Computed values

Compound & Symmetry & Case & Theory & Remark & Calculated band-gap energy [eV] & expt. \\
\hline
TiSiC2 & P3m1 & at 12 GPa & PBEsol+DMFT & - & 1.2 & - \\
Mg$_3$HgRhNi & #5 & - & r2SCAN meta-GGA & - & 0.0 & - \\
AlBN$_2$ & #115 & - & HSE06 hybrid DFT & - & 4.4 & - \\
LaZnGa$_2$ & #166 & on the lattice of LaAuGa2 & HSE03 & - & 0.0 & - \\
Cu$_2$TlGaSe$_4$ & #121 & - & DFT (PBEsol) & - & 0.0 & - \\
PdCoO$_2$ delafossite & - & at 10 GPa & HSE06 hybrid DFT & - & 0.0 & PdCoO2 (R-3m) at ambient pressure: band gap 0 eV (a metal, no gap) \\
CaMgTl$_2$Br$_3$Cl$_3$ & #1 & - & HSE06 hybrid DFT & doubtful: the cells may differ in a second way, such as a distortion that only some of them made, so their differences needn't come from the stated change & 4.5 & - \\
K$_3$InBr$_4$ & #139 & +2.4% biaxial strain in the (001) plane & GW (G0W0 from PBEsol) & - & 4.0 & - \\
ordered Mg$_{0.75}$Cd$_{0.25}$O & #65 & at 5 GPa & DD-r²SCANH & - & 5.4 & - \\
YAuSn & #186 & - & HSE06 hybrid DFT & - & 0.0 & - \\
ordered Ga$_{0.8}$Al$_{0.2}$P & #82 & - & HSE06 hybrid DFT & - & 2.3 & - \\
Ba$_2$HfPdO$_6$ & #225 & - & r²SCAN+rVV10 & - & 1.5 & - \\
lead metaniobate (PbNb$_2$O$_6$) & #12 & +3% biaxial strain in the (001) plane, other dimensions held & HSE06 hybrid DFT & - & 4.0 & - \\
Hf2As3S & P4mm & - & WC & - & 0.0 & - \\
zincite (zinc oxide) & - & +1.5% shear strain between [1-100] and [11-20] & DD-r²SCANH & - & 3.3 & unstrained ZnO (wurtzite, P63mc): band gap 3.37 eV (bulk) \\
Au$_2$Si & #36 & - & r2SCAN meta-GGA & - & 0.0 & - \\
SrCd$_4$ & #139 & on the lattice of SrIn4 & r²SCAN+rVV10 & - & 0.0 & - \\
Ag$_2$Ni$_3$As & #166 & - & optB88-vdW & - & 0.0 & - \\
GaPbIO$_6$ & #149 & +0.5% biaxial strain in the (0001) plane & GW (G0W0 from HSE06) & - & 4.4 & - \\
SbSCl & C2/m & - & rVV10 & - & 1.1 & - \\
Zr$_3$SeS$_2$ & #155 & - & r2SCAN meta-GGA & - & 0.0 & - \\
CdZn$_2$S$_2$Te & #44 & - & DFT (PBEsol) & - & 0.5 & - \\
Sn$_6$STe$_5$ & #164 & -4.5% biaxial strain in the (10-10) plane, other dimensions held & HSE06 hybrid DFT & - & 0.0 & - \\
Nb2WAl3 & R-3m & - & HSE06 hybrid DFT & - & 0.0 & - \\
anatase hafnia & - & at 12 GPa & r²SCAN0 & - & 7.3 & HfO2 (phase not stated) at ambient pressure: band gap 5.5 eV (bulk) \\
YHf$_2$NbO$_8$ & #82 & on the lattice of ScHf2NbO8 & r²SCAN+rVV10 & - & 3.9 & - \\
TiNb$_2$N & #129 & on the lattice of HfNb2N & DFT-LDA & - & 0.0 & - \\
β-molybdenum disilicide & #180 & - & DFT (PBEsol) & doubtful: the gap is so narrow that the bands may be crossed or inverted & 0.0 & - \\
Ba$_2$Y$_2$AgAuSe$_2$Te$_4$ & #38 & - & optB88-vdW & - & 0.7 & - \\
Ga5Sc3N8 & P3m1 & - & mBEEF & - & 2.6 & - \\
Ag$_3$Tl$_2$BiO$_6$ & #12 & -0.8% biaxial strain in the (100) plane & TASK & - & 1.7 & - \\
ordered MgSn$_{0.5}$Ge$_{0.5}$O$_3$ & #12 & - & HSE06 hybrid DFT & - & 4.2 & - \\